Calculated properties

Q: What does SCAN give for CoFe2Pd [P4/mmm, No. 123] (under uniaxial strain of -3.6% in the [001] direction)?
A: The net spin moment is 2.03 μ_B/atom.

Task: estimate the GGA-PBE result for Fe3Ni3Pt [R3m, No. 160] (+2.4% (0001) biaxial strain).
Answer: net spin moment 1.50 μ_B/atom

Task: estimate the AM05 result for PtReSb [F-43m, No. 216] (lattice fixed to that of MnPtSb).
Answer: net spin moment 0.40 μ_B/atom

Q: What does LDA give for NiAs-type CrSb [P63/mmc] (at 10 GPa)?
A: The net spin moment is 1.04 μ_B/atom.

Q: What does LAK give for BiFeO6Sc2 [Cm, No. 8]?
A: The net spin moment is 0.50 μ_B/atom.

Q: What does r²SCAN give for Co2MgMn2O8 [Imm2, No. 44]?
A: The net spin moment is 0.46 μ_B/atom.

Task: estimate the GGA-PBE result for Zr3RhCo2Tl3 [P-62c].
Answer: net spin moment 0.00 μ_B/atom

Q: What does r²SCAN give for CaCr2F8 [I422]?
A: The net spin moment is 0.55 μ_B/atom.

Task: estimate the LDA result for AgCrSSe [R3m, No. 160] (under uniaxial strain of +0.5% in the [0001] direction).
Answer: net spin moment 0.75 μ_B/atom

Q: What does HSE give for VNbO4 [P21]?
A: The net spin moment is 0.33 μ_B/atom.

Task: estimate the PBE+U result for Gd3Ni6Si2 [Im-3m, No. 229].
Answer: net spin moment 1.94 μ_B/atom

Q: What does PBE+U give for Ca2EuAl3Si3 [P63/mmc]?
A: The net spin moment is 0.80 μ_B/atom.

Q: What does PW91 give for AuC2MnO6 [R-3, No. 148] (at p = 10 GPa)?
A: The net spin moment is 0.40 μ_B/atom.

Task: estimate the LDA result for Co3Fe4Ni [Im-3m, No. 229] (under uniaxial strain of -4.5% in the [001] direction).
Answer: net spin moment 2.05 μ_B/atom

Task: estimate the PW91 result for D03 triiron aluminide.
Answer: net spin moment 1.46 μ_B/atom
When it is measured, the saturation moment per atom is 1.3 μB.

Task: estimate the GGA-PBEsol result for L10 FeNi (+1% (110) biaxial strain).
Answer: net spin moment 1.57 μ_B/atom
As measured, unstrained FeNi (alloy, Fm-3m) has a saturation moment per atom of 1.64 μB (magnetic induction).